First-principles data

Task: estimate the MACE-MPA-0 (machine-learned potential) result for CsInO2 in P63/mmc.
Answer: formation energy from the elements -1.53 eV/atom

Task: estimate the HSE06@PBE result for a (111) slab of fluorite CdF₂ in Fm3̄m, cubic (9.5 Å thick).
Answer: calculated band gap 5.12 eV
Experimentally, bulk CdF2 (Fm-3m) has a band gap of 7.8 eV (an indirect gap, at an unstated temperature).

Q: What does PBE give for La incorporated on the Y sublattice (La_Y) in YB₆ in Pm3̄m, cubic (1/8 substitution)?
A: The energy of substitution is -1.09 eV.

Task: estimate the PBEsol result for a (112̄0) slab of ordered Ga₀.₅Al₀.₅P in R3m, rhombohedral (7.7 Å thick).
Answer: CBM depth below vacuum 4.37 eV

Q: What does PET-OMat-S+D3(BJ) (machine-learned potential) give for CdSiBi2 in I-42d?
A: The V/N is 33.6 Å³/atom.

Task: estimate the LDA result for I incorporated on the S sublattice (I_S) in HfSTe in P3m1, trigonal (1/9 substitution) (remark: doubtful: it includes the strain energy of another functional's geometry).
Answer: energy of substitution 1.01 eV

Task: estimate the PBEsol result for a (100) slab of Al₂Cu in C2/m, monoclinic (4.0 Å thick).
Answer: γ_surf 1.33 J/m^2

Q: What does PBEsol give for a (010) slab of ordered Sn₀.₅Ge₀.₅S in Cm, monoclinic (5.9 Å thick)?
A: The IP is 4.38 eV.

Task: estimate the PBE result for Al5AsSbP3 in Pm.
Answer: calculated band gap 0.67 eV

Task: estimate the PBE+D3(BJ) result for an isolated sheet of HfSSe in R3m, rhombohedral (thickness of 2 layers) (remark: doubtful).
Answer: IP 6.43 eV

Q: What does HSE06@PBE give for a (010) slab of Si₃Ge₂Sn in Imm2, orthorhombic (H-passivated thin film, t = 4.0 Å)?
A: The CBM depth below vacuum is 2.88 eV.

Task: estimate the PBE result for a (112̄0) slab of ordered KCl₀.₅Br₀.₅ in R3̄m, rhombohedral (6.8 Å thick).
Answer: IP 5.46 eV